Simulation summary

| formula | space group | case | experiment | theory | remark | result |
|---|---|---|---|---|---|---|
| NbSi$_{6}$W$_{2}$ | No. 12 | - | - | PET-OMAD-S (machine-learned potential) | - | bulk modulus K 196 GPa |
| Co2PdNi | Pmmm | (110) surface, 6.2 Å film | - | GGA-PBE | - | magnetic moment per atom 1.20 μ_B/atom |
| ZnSnSb2 | I-42d | (110) surface, 6.7 Å film | - | GGA-PBEsol | - | work function φ 4.71 eV |
| ordered Mo$_{0.5}$W$_{0.5}$Se$_{2}$ | No. 187 | neutral $\mathrm{Se_{i}}$, supercell of 24 atoms | Mo0.5W0.5Se2 (monolayer, P63/mmc): optical gap = 1.63 eV (monolayer, 12 K, photoluminescence) | GFN1-xTB (tight binding) | doubtful: the cells may differ in a second way, such as a distortion that only some of them made, so their differences needn't come from the stated change | calculated largest E$_{g}$ near the Fermi energy 0.408 eV; calculated HOMO-LUMO gap 0.408 eV |
| CoNi$_{4}$Si$_{10}$ | No. 71 | - | - | GGA-PBE | - | density of states within about 0.4 eV of the Fermi energy 0.234 states/eV per atom |
| HfSe$_{2}$Te$_{2}$Zr | No. 6 | 2D slab, 2-layer slab | - | GGA-PBE | doubtful | work function φ 4.76 eV |
| BiSb$_{3}$SeTe$_{5}$ | No. 8 | neutral $\mathrm{Se_{Sb}}$ (site 2 of 3), 30-atom host supercell, chemical potentials taken from the elemental phases | - | PBE+D3(BJ) | - | ΔE$_{f}$ 1.28 eV |
| Ag$_{3}$Au | No. 187 | neutral $\mathrm{Au_{Ag}}$ (next to 12 Ag), supercell of 36 atoms | - | GGA-PBE | - | density of states within about 0.4 eV of the Fermi energy 0.297 states/eV per atom |
| GeBi2Sb2Te7 | P-3m1 | - | - | LDA | - | calculated largest E$_{g}$ near the Fermi energy 0.205 eV; calculated HOMO-LUMO gap 0.205 eV |
| sphalerite (SZn) | - | $\mathrm{P_{S}}$, 12.5% P substitution | undoped SZn (sphalerite, F-43m): band gap = 3.67 eV | LDA | - | calculated largest E$_{g}$ near the Fermi energy 1.463 eV; calculated HOMO-LUMO gap 0.000 eV |
| (10$\bar{1}$0)-oriented GaRhTh surface | No. 189 | film 12.3 angstroms in thickness | - | GGA-PBEsol | - | work function φ 3.03 eV |
| AgIn$_{2}$Na$_{3}$ | No. 227 | $\mathrm{Zn_{Ag}}$, substitution level 1/4 | - | r²SCAN | - | a 13.62 Å; average bond length at the dopant site (6 nearest neighbors) 2.910 Å; lattice volume change on a per-atom basis -0.345 % |
| (111)-oriented β-F$_{2}$Pb surface | - | film 10.4 angstroms in thickness | bulk F2Pb (cubic, Fm-3m): band gap = 5.0 eV | rSCAN | - | calculated band-gap energy 4.64 eV |
| CoNi$_{3}$Sn$_{2}$V$_{2}$ | No. 224 | - | - | SCAN | doubtful: it includes the strain energy of another functional's geometry | energy relative to the composition-weighted average of VCo$_{2}$Sn and VNi$_{2}$Sn in their Fm$\bar{3}$m forms 5.552 meV per atom |
| GeSb$_{2}$Se$_{2}$Te$_{2}$ | No. 160 | neutral $\mathrm{V_{Te}}$ (next to 3 Ge and 3 Sb), supercell of 28 atoms | - | rev-vdW-DF2 | - | avg. 1NN radial relaxation around the defect (+ outward, − inward) -0.075 Å; max. displacement of host atoms 0.194 Å |
| (10$\bar{1}$0)-oriented MoW$_{2}$ surface | No. 164 | film 11.6 angstroms in thickness | - | GGA-PBEsol | - | work function φ 4.39 eV |
| (110)-oriented CoCu$_{2}$Ni surface | No. 47 | film 4.1 angstroms in thickness | - | GGA-PBEsol | - | surface formation energy 1.89 J/m^2 |
| (111)-oriented Si-I surface | - | 15.7 Å thick hydrogen-passivated film | - | rSCAN | - | electron affinity (EA) 3.82 eV |
| Mg6SiSnGe | Imm2 | - | - | HSEsol | - | calculated band-gap energy 0.47 eV |
| (100)-oriented As$_{2}$CdHfO$_{8}$ surface | No. 119 | film 3.4 angstroms in thickness | - | GGA-PBEsol | - | average nearest-neighbor distance 1.802 Å; vertical distance between the film's topmost and bottommost nuclei 2.727 Å; minimum atomic pair distance r$_{min}$ 1.687 Å |
| CaPb3I8 | P-3m1 | - | - | r²SCAN+rVV10 | - | bulk modulus K 14 GPa |
| (10$\bar{1}$0)-oriented PtRh surface | No. 166 | film 4.7 angstroms in thickness | - | GGA-PBEsol | - | work function φ 5.40 eV |
| Cd$_{4}$S$_{2}$Se$_{3}$Zn | No. 44 | - | - | GGA-PBEsol | - | orientationally averaged effective hole mass (harmonic average) 0.213 mₑ |
| (11$\bar{2}$0)-oriented AuPd surface | No. 166 | film 4.2 angstroms in thickness | - | PET-OMat-S (machine-learned potential) | - | surface formation energy 1.29 J/m^2 |